Simulation summary

CaRhGe3 [I4mm]
functional: DFT (LDA)
density of states N(E) averaged over approximately E$_{F}$ ± 0.2 eV: 0.341 states/eV per atom

monoclinic AcAlTe2 [P21/m]
functional: DFT (LDA)
volume per atom: 29.6 Å3/atom

CuTlSe2 [I-42d]
functional: AK13
theoretical band gap: 0.00 eV

Cu2Sb-type MnAlGe [P4/nmm], +2% biaxial strain in the (110) plane
functional: DFT-PBEsol
magnetic moment: 0.63 μB/atom
experiment: MnAlGe (P4/nmm): net moment 0.567 μB/atom (extrapolated to 0 K, by magnetisation measurements, on a single crystal)

Li$_{2}$MgSnSe$_{4}$ [P2/m]
functional: PET-OMAD-S+D3(BJ) (machine-learned potential)
lowest ω$_{opt}$(Γ) (< 0 if imaginary): 53.29 cm-1

W$_{2}$MnSe$_{4}$Te$_{2}$ [P3m1]
functional: r²SCAN+rVV10
remark: not the ground state
density of states N(E) averaged over approximately E$_{F}$ ± 0.2 eV: 0.151 states/eV per atom
spin polarization ratio near the Fermi energy: 54.84 %
largest atomic spin magnetic moment: 3.422 μB

Sc$_{2}$S [P-3m1]
functional: DFT-PBEsol
electron-phonon resistivity at 300 K: 45.7 μΩ cm

rhombohedral Rb2InBiI6 [R-3]
functional: hybrid DFT (HSE06)
theoretical minimum direct energy gap: 1.116 eV

ordered PtSe$_{1.5}$S$_{0.5}$ [P2/m]
functional: HSE06+D3(BJ)
remark: doubtful
theoretical band gap: 0.31 eV

Ti2Co3Cu [R-3m]
functional: DFT (r2SCAN)
remark: doubtful
magnetic moment: 0.40 μB/atom

VW$_{2}$TiSi$_{8}$ [P4/mmm]
functional: DFT (r2SCAN)
phonon-induced electrical resistivity parallel to the basal plane at 300 K: 15.75 μΩ cm
300 K lattice-scattering resistivity along c: 43.02 μΩ cm
e-ph coupling constant: 0.279
electron mean free path (EMFP) at 300 K: 10.57 nm

Sr2BiH2 [I4/mmm]
functional: DFT (r2SCAN)
E$_{form}$: -0.83 eV atom⁻¹

AuPO4 [I-4]
functional: DFT (r2SCAN)
lowest ω$_{opt}$(Γ) (< 0 if imaginary): 180.7 cm-1
κ$_{L}$ along the c axis at 300 K: 8.766 W/m·K

TaW2B6 [R-3m], -1% uniaxial strain along [11-20]
functional: r²SCAN+SOC
volume per atom: 8.9 Å3/atom

ZrAg2In [P2/m]
functional: DFT (LDA)
density of states N(E) averaged over approximately E$_{F}$ ± 0.2 eV: 0.469 states/eV per atom
⟨v$_{F}$⟩: 5.306 10⁵ m/s

HfAsBi [P4/nmm]
functional: hybrid DFT (HSE06)
E$_{form}$: -0.30 eV atom⁻¹

Pb$_{2}$GeSiTe$_{8}$ [C2/m]
functional: hybrid DFT (HSE06)
E$_{form}$: 0.10 eV atom⁻¹

RuCuIr2 [Fm-3m]
functional: DFT (r2SCAN)
E$_{form}$: 0.32 eV atom⁻¹

BaPdIn [P-6m2]
functional: DFT (LDA)
theoretical band gap: 0.00 eV

WNi$_{2}$Al [P6$_{3}$/mmc]
functional: OFR2
theoretical band gap: 0.00 eV

CaSnF$_{6}$ [P312], at a pressure of 16 GPa
functional: QSGW
theoretical minimum direct energy gap: 11.92 eV

NiAs-type MgTe [P63/mmc], -3% biaxial strain in the (11-20) plane
functional: hybrid DFT (HSE06)
theoretical minimum direct energy gap: 2.629 eV
experiment: unstrained MgTe (F-43m): band gap 3.5 eV (quoted in the Experimental column of Table 1)

Nb$_{2}$S$_{5}$ [P2$_{1}$/m]
functional: r²SCAN+D3(BJ)
remark: doubtful
orientationally averaged effective hole mass (harmonic average): 0.554 m0

Ti4WCo3 [P4/mmm]
functional: EAM (force field)
lowest ω$_{opt}$(Γ) (< 0 if imaginary): 82.18 cm-1

TaNO [C2/m]
functional: DFT (r2SCAN)
volume per atom: 13.4 Å3/atom
experiment: volume 13.51 Å³/atom (diffraction)

B2 IrAl [Pm-3m], -1.5% uniaxial strain along [001]
functional: r²SCAN-L
volume per atom: 13.5 Å3/atom

Ti5Al2 [C2/m]
functional: HISS
lowest ω$_{opt}$(Γ) (< 0 if imaginary): 108.1 cm-1

W$_{4}$Ti$_{3}$ [R3m]
functional: hybrid DFT (HSE06)
density of states N(E) averaged over approximately E$_{F}$ ± 0.2 eV: 0.667 states/eV per atom

Zn$_{4}$Se$_{2}$STe [Pm]
functional: rVV10+U
orientationally averaged effective hole mass (harmonic average): 0.237 m0

ZnHg$_{4}$STe$_{4}$ [Imm2]
functional: PET-MAD-S 1.6 (machine-learned potential)
compression modulus: 44 GPa

Ni3In [P63/mmc], +4.5% biaxial strain in the (11-20) plane
functional: hybrid DFT (HSE06)
remark: doubtful
strain energy: -25.63 meV atom⁻¹
mean biaxial stress (tension positive): 3.979 GPa

Ag$_{2}$HgSiTe$_{4}$ [Pmn2$_{1}$]
functional: r²SCAN+D3(BJ)
theoretical band gap: 0.31 eV